Calculated properties

formula, symmetry, experiment, functional, remark, result
CaMg2F6, C2/m, "CaMg2F6 (phase not stated): refractive index = 1.411 (at 589 nm, greatest principal value)", HSE06, -, electronic permittivity 1.89; refractive index 1.37; birefringence 0.016; reflectance below the gap 0.025; electronic polarisability 6.39 Å³ per formula unit
Mg2GeO4, Imma, "Mg2GeO4 (Fd-3m): refractive index = 1.769 (powder, at 589 nm, grain immersion in white light)", HSE06, -, electronic permittivity 3.09; refractive index 1.76; birefringence 0.085; reflectance below the gap 0.075; electronic polarisability 7.07 Å³ per formula unit
Sr3Lu2O6, I4/mmm, -, HSE06, -, electronic permittivity 3.46; refractive index 1.86; birefringence 0.022; reflectance below the gap 0.090; electronic polarisability 19.3 Å³ per formula unit
MnSc2CrO6, P2_1/c, -, r2SCAN+U and HSE06, -, electronic permittivity 4.89; ionic permittivity 12.3; refractive index 2.21; birefringence 0.165; reflectance below the gap 0.142; electronic polarisability 13.9 Å³ per formula unit
Y2MgPtO6, P21/c, -, r²SCAN, -, electronic permittivity 4.73; ionic permittivity 10.4; refractive index 2.18; birefringence 0.054; reflectance below the gap 0.137; electronic polarisability 15.2 Å³ per formula unit
Ti3NbO8, C2/m, -, HSE06, -, electronic permittivity 6.41; refractive index 2.53; birefringence 0.473; reflectance below the gap 0.188; electronic polarisability 20.1 Å³ per formula unit
In(NH3)(NH2)F2, P2_1/c, -, r2SCAN and r2SCAN+rVV10, -, electronic permittivity 2.61; ionic permittivity 3.20; refractive index 1.62; birefringence 0.049; reflectance below the gap 0.055; electronic polarisability 7.30 Å³ per formula unit
MgMn3CrO8, Cm, -, r2SCAN+U and HSE06, -, electronic permittivity 4.83; ionic permittivity 5.99; refractive index 2.20; birefringence 0.268; reflectance below the gap 0.140; electronic polarisability 19.0 Å³ per formula unit
TlGdS2, R-3m, -, HSE06, -, electronic permittivity 6.44; refractive index 2.54; birefringence 0.093; reflectance below the gap 0.189; electronic polarisability 16.2 Å³ per formula unit
Ca2GeSe3, Immm, -, HSE06, -, electronic permittivity 8.71; refractive index 2.95; birefringence 0.681; reflectance below the gap 0.244; electronic polarisability 25.5 Å³ per formula unit
RbAuO, I4/mmm, -, r²SCAN, -, electronic permittivity 3.68; ionic permittivity 2.75; refractive index 1.92; birefringence 0.249; reflectance below the gap 0.099; electronic polarisability 8.14 Å³ per formula unit
La2CoCrO6, R-3, -, r2SCAN+U and HSE06, -, electronic permittivity 5.42; ionic permittivity 17.7; refractive index 2.33; birefringence 0.045; reflectance below the gap 0.159; electronic polarisability 16.3 Å³ per formula unit
RbFe(HPO3)2, P63mc, -, HSE06, -, electronic permittivity 2.81; refractive index 1.68; birefringence 0.141; reflectance below the gap 0.064; electronic polarisability 14.2 Å³ per formula unit
Be3(PO4)2·2H2O, C2/c, -, r²SCAN, -, electronic permittivity 2.43; ionic permittivity 3.15; refractive index 1.56; birefringence 0.014; reflectance below the gap 0.048; electronic polarisability 13.4 Å³ per formula unit
Ca2TiMoO6, P-1, -, HSE06, -, electronic permittivity 6.60; refractive index 2.57; birefringence 0.530; reflectance below the gap 0.193; electronic polarisability 18.0 Å³ per formula unit
La10S19, P4_2/n, -, r²SCAN, -, electronic permittivity 7.36; ionic permittivity 10.8; refractive index 2.71; birefringence 0.126; reflectance below the gap 0.213; electronic polarisability 112 Å³ per formula unit
PdBr2, C2/c, -, HSE06, -, electronic permittivity 5.05; refractive index 2.25; birefringence 0.774; reflectance below the gap 0.148; electronic polarisability 11.0 Å³ per formula unit
Cs2PdH4, P4_2/mnm, -, r2SCAN and r2SCAN+rVV10, -, electronic permittivity 2.86; ionic permittivity 2.73; refractive index 1.69; birefringence 0.016; reflectance below the gap 0.066; electronic polarisability 15.0 Å³ per formula unit
K2FeF5·H2O, C2/c, -, HSE06, -, electronic permittivity 2.05; refractive index 1.43; birefringence 0.030; reflectance below the gap 0.032; electronic polarisability 9.25 Å³ per formula unit
NaZr2VF11, C2/m, -, r2SCAN+U and HSE06, has imaginary modes, electronic permittivity 2.20; refractive index 1.48; birefringence 0.013; reflectance below the gap 0.038; electronic polarisability 14.9 Å³ per formula unit; highest polar longitudinal frequency 677 cm-1
Mg3As2, Ia-3, -, r²SCAN, -, electronic permittivity 7.08; ionic permittivity 4.57; refractive index 2.66; birefringence 0.000; reflectance below the gap 0.206; electronic polarisability 18.9 Å³ per formula unit
Sr3Co2O4Cl2, I4/mmm, -, r2SCAN+U and HSE06, -, electronic permittivity 3.87; ionic permittivity 7.58; refractive index 1.97; birefringence 0.057; reflectance below the gap 0.106; electronic polarisability 21.0 Å³ per formula unit
Gd3ScO6, Cmc2_1, -, HSE06, -, electronic permittivity 3.96; refractive index 1.99; birefringence 0.045; reflectance below the gap 0.110; electronic polarisability 16.7 Å³ per formula unit
Ca3HfSi2O9, P2_1/c, -, r²SCAN, -, electronic permittivity 3.09; ionic permittivity 7.98; refractive index 1.76; birefringence 0.021; reflectance below the gap 0.075; electronic polarisability 19.0 Å³ per formula unit
Cu2ZnSnS4, P-42c, "Cu2ZnSnS4 (I-4): electronic permittivity = 6.95 (Sellmeier extrapolation to infinite wavelength, spectroscopic ellipsometry), refractive index = 2.715 (at 400 nm, 300 K, spectroscopic ellipsometry)", HSE06, -, electronic permittivity 7.05; refractive index 2.65; birefringence 0.016; reflectance below the gap 0.205; electronic polarisability 25.3 Å³ per formula unit
C6H3KN2O4, Cc, -, r2SCAN and r2SCAN+rVV10, -, electronic permittivity 2.65; ionic permittivity 19.1; refractive index 1.63; birefringence 0.350; reflectance below the gap 0.057; electronic polarisability 15.1 Å³ per formula unit
LiOsO3, R-3c, -, r2SCAN and HSE06, has imaginary modes, electronic permittivity 9.94; refractive index 3.15; birefringence 0.197; reflectance below the gap 0.269; electronic polarisability 8.82 Å³ per formula unit; highest polar longitudinal frequency 819 cm-1
MgCr2Te4, Fd-3m, -, r2SCAN+rVV10 and HSE06, -, electronic permittivity 10.2; ionic permittivity 1.60; refractive index 3.19; birefringence 0.000; reflectance below the gap 0.273; electronic polarisability 34.8 Å³ per formula unit
MgSn(BO3)2, R-3, -, HSE06, -, electronic permittivity 3.10; refractive index 1.76; birefringence 0.117; reflectance below the gap 0.076; electronic polarisability 9.41 Å³ per formula unit
DyVO4, I4_1/a, -, HSE06, -, electronic permittivity 4.32; refractive index 2.08; birefringence 0.086; reflectance below the gap 0.123; electronic polarisability 8.83 Å³ per formula unit
orthorhombic BiTaO4, -, -, HSE06, -, electronic permittivity 5.00; refractive index 2.24; birefringence 0.057; reflectance below the gap 0.146; electronic polarisability 11.4 Å³ per formula unit
CuSF, P-1, -, HSE06, -, electronic permittivity 8.59; refractive index 2.93; birefringence 0.925; reflectance below the gap 0.241; electronic polarisability 7.25 Å³ per formula unit